{"compound": "La7LuTa8O8N16", "space_group": "Cm, no. 8", "system": "no spin", "method": "DFT-HSE06", "calculated bandgap [eV]": 2.11}
{"compound": "KLiTe", "space_group": "P4/nmm, no. 129", "method": "DFT-r2SCAN", "calculated bandgap [eV]": 3.09}
{"compound": "CsTe2O6", "space_group": "R-3m, no. 166", "method": "DFT-HSE06", "calculated bandgap [eV]": 1.76, "experiment": "band gap = 1.36 eV (powder, diffuse reflectance)"}
{"compound": "Zn2C8O8N12H20ICl3", "space_group": "P1, no. 1", "method": "HSE06+D3", "calculated bandgap [eV]": 5.35}
{"compound": "Lu6In5RhO18", "space_group": "Cm, no. 8", "method": "r²SCANh", "calculated bandgap [eV]": 2.04}
{"compound": "MgZn3O4", "space_group": "I-42m, no. 121", "method": "DFT-HSE06", "calculated bandgap [eV]": 3.10, "experiment": "MgZn3O4 (alloy, P63mc): band gap = 3.83 eV (film, optical absorption)"}
{"compound": "Cd3SiO5", "space_group": "P4/nmm", "method": "G0W0 with spin-orbit coupling", "calculated bandgap [eV]": 2.90}
{"compound": "ZrGe2O6", "space_group": "Pbcn, no. 60", "method": "DFT-HSE06", "calculated bandgap [eV]": 4.87}
{"compound": "Pd9ZnSb2", "space_group": "P4/mmm", "method": "DFT-PBEsol", "calculated bandgap [eV]": 0.00}
{"compound": "ZnBeTe2", "space_group": "P-4m2, no. 115", "method": "DD-RSH-CAM with spin-orbit coupling", "calculated bandgap [eV]": 2.59}
{"compound": "KAsO3", "space_group": "P-1, no. 2", "method": "DFT-HSE06", "calculated bandgap [eV]": 5.37}
{"compound": "CaO", "system": "no spin", "method": "r²SCANh", "calculated bandgap [eV]": 5.08, "experiment": "CaO (rocksalt, Fm-3m): band gap = 6.9 eV"}
{"compound": "Ag2ZnSiS4", "space_group": "Pc", "method": "r²SCANh", "calculated bandgap [eV]": 2.94, "experiment": "band gap = 3.28 eV (monoclinic, direct)"}
{"compound": "Ba17SrCr12S36", "space_group": "C2, no. 5", "method": "DFT-HSE06", "calculated bandgap [eV]": 2.26}
{"compound": "CaMnTeO6", "space_group": "P312, no. 149", "method": "DFT-HSE06", "calculated bandgap [eV]": 4.36}
{"compound": "Ag4AlIr3(SO4)8", "space_group": "C2/m, no. 12", "method": "DFT-HSE06", "calculated bandgap [eV]": 3.67}